First-principles data

Compound & Symmetry & Case & measured & Method & Remark & Result \\
\hline
Ag1 Cu1 Ta1 & P4/nmm & -1% uniaxial deformation along [100] & - & PET-OMat-S (machine-learned potential) & - & energy relative to the unstrained structure 0.673 meV atom⁻¹; σ (uniaxial, tension positive) -1.349 GPa \\
Ge1 In2 Te4 & I$\bar{4}$m2 & - & - & r2SCAN & - & a-axis length 6.041 Å; cell parameter along the c axis 11.75 Å; density 6.295 g/cc; average distance from each atom to its closest neighbor 2.924 Å \\
C8H10O4 & P21 & - & - & HSE06+D3 & - & theoretical E$_{gap}$ 6.70 eV \\
Mo3 Zn1 & Pm$\bar{3}$n & - & - & r2SCAN & - & a-axis length 4.928 Å; density 9.804 g/cc; average distance from each atom to its closest neighbor 2.537 Å \\
Mn1 Ni2 & C2/m & +2.25% uniaxial deformation along [010] & - & r2SCAN & - & magnetization M 0.00 μB per atom \\
Ag2 Be1 Pb1 S4 & I$\bar{4}$2m & - & - & MS2 & doubtful: it includes the strain energy of another functional's geometry & E$_f$ -0.28 eV per atom \\
Mo1 Ni8 V1 & Pmmm & - & - & r2SCAN & - & E$_f$ -0.02 eV per atom \\
Ag1 Cr1 Li1 O4 & I$\bar{4}$ & +3.6% strain along [001], no Poisson relaxation & - & GW (G₀W₀@HSE06) & - & theoretical direct band gap 4.885 eV; median photon energy of the optical transitions 8.607 eV \\
Cu2 Mn1 S1 Se3 Si1 & Cm & - & - & TPSS & - & magnetization M 0.62 μB per atom \\
Au1 K1 P1 Se3 & C2/m & +1.2% uniaxial deformation along [100] & unstrained Au1 K1 P1 Se3 (C2/m): band gap = 1.93 eV (powder, 295 K, diffuse reflectance absorption edge) & ωB97X & - & theoretical direct band gap 6.542 eV \\
C$_8$H$_8$N$_4$O$_2$ & P2$_1$/c & at a pressure of 0.5 GPa & - & HSE06+D3 & - & a-axis length 6.547 Å; b-axis lattice constant 3.889 Å; cell parameter along the c axis 15.16 Å; density 1.681 g/cc; average distance from each atom to its closest neighbor 1.135 Å; distance from hydrogen to the closest atom in its first coordination shell 1.006 Å \\
Cd3 Mg1 S2 Se2 & Cmmm & +1% strain along [010], no Poisson relaxation & - & LDA & - & energy relative to the unstrained structure 0.719 meV atom⁻¹; σ (uniaxial, tension positive) 1.385 GPa \\